DFT results

rev-vdW-DF2 run on 2H-tungsten diselenide, under an applied pressure of 1 GPa finished: wavenumber of the lowest-lying optical phonon at the Brillouin zone centre (negative if imaginary) = 25.55 cm^-1, directionally averaged lattice thermal conductivity κL at room temperature = 35.81 W m⁻¹ K⁻¹, κ_lat ⊥ c at room temperature = 51.67 W m⁻¹ K⁻¹, lattice thermal conductivity κL along c at room temperature = 4.101 W m⁻¹ K⁻¹, average lattice thermal conductivity of the isotopically pure crystal at room temperature = 38.56 W m⁻¹ K⁻¹; vs measured: WSe2 (P63/mmc) at ambient pressure: thermal conductivity = 40 W/(m K) (in the basal plane, 295 K, time-domain thermoreflectance), thermal conductivity = 2.45 W/(m K) (along c, 295 K, time-domain thermoreflectance)